First-principles data

compound, space group, case, functional, remark, result, experiment
ZrS2 (zirconium disulfide), No. 166, "nanosheet, 5-layer", HISS, -, ionisation energy 7.51 eV, "ZrS2 (P-3m1): ionisation energy = 6.9 eV (single crystal, (001) face, photoemission threshold)"
Zr2PtGa3, No. 194, "neutral V_Zr, 36-atom host supercell, chemical potentials taken from the elemental phases", N12, doubtful: it includes the strain energy of another functional's geometry, formation enthalpy 2.79 eV, -
La2Pt4Al3Si, No. 115, "Pd_Pt (site 1 of 3), substituted fraction x = 1/16", r2SCAN+rVV10, -, electronic density of states near the Fermi level (within about 0.4 eV) 0.554 states/eV per atom, -
AuCu2InSn4, P-3m1, "Pd substituting for Cu, 1 in 8", HSE12, -, electronic density of states near the Fermi level (within about 0.4 eV) 0.352 states/eV per atom, -
Sn5Ge5Si2, Pm, "In substituting for Ge (next to 1 Ge and 3 Sn), 1 in 10", DFT (PBEsol), -, substitution energy E_sub 0.53 eV, -
magnesiocoulsonite (MgV2O4), -, "Ca_V, Ca doping level: 25%", mBEEF, "not the ground state; doubtful: the cells may differ in a second way, such as a distortion that only some of them made, so their differences needn't come from the stated change", electronic density of states near the Fermi level (within about 0.4 eV) 0.334 states/eV per atom, -
K2CdSnS4, I-42m, "(001) surface, 10.1 Å film", optB88-vdW, doubtful: it includes the strain energy of another functional's geometry, γ_surf 0.90 J/m2, -
SrVAlS4, No. 125, -, TASK, -, maximum local spin moment 2.063 Bohr magnetons, -
Nb8Co, No. 139, -, PET-OMat-S (machine-learned potential), -, formation energy from the elements -0.01 eV atom⁻¹, -
Pb2SnSeTe2, No. 156, -, DFT (PBEsol), doubtful: the gap is so narrow that the bands may be inverted, CBM effective mass 0.11 m0, -
La3YSb4, No. 65, -, DFT (PBEsol), -, electronic density of states near the Fermi level (within about 0.4 eV) 0.198 states/eV per atom, -
Sn4PtS2Se8, No. 156, "neutral Sn_S (next to 3 Pt), 45-atom host supercell, chemical potentials taken from the elemental phases", r2SCAN meta-GGA, doubtful: it includes the strain energy of another functional's geometry, formation enthalpy 0.64 eV, -
ordered NbW0.5Mo0.5 (110), No. 216, 9.0 Å thick film, DFT-LDA, doubtful, electronic density of states near the Fermi level (within about 0.2 eV) 0.914 states/eV per atom, -
TiCuSb (001), No. 139, 6.7 Å thick film, r2SCAN meta-GGA, -, γ_surf 0.82 J/m2, -
Ag4In5, -, "(100)-cut slab, thickness ≈ 10 Å, Au substituted for the outermost In", TM, "doubtful: the cells may differ in a second way, such as a distortion that only some of them made, so their differences needn't come from the stated change", electronic density of states near the Fermi level (within about 0.2 eV) 0.437 states/eV per atom, -
NpPd2Ge2, No. 139, -, DFT-LDA, -, atomic volume 17.2 Å^3/atom, -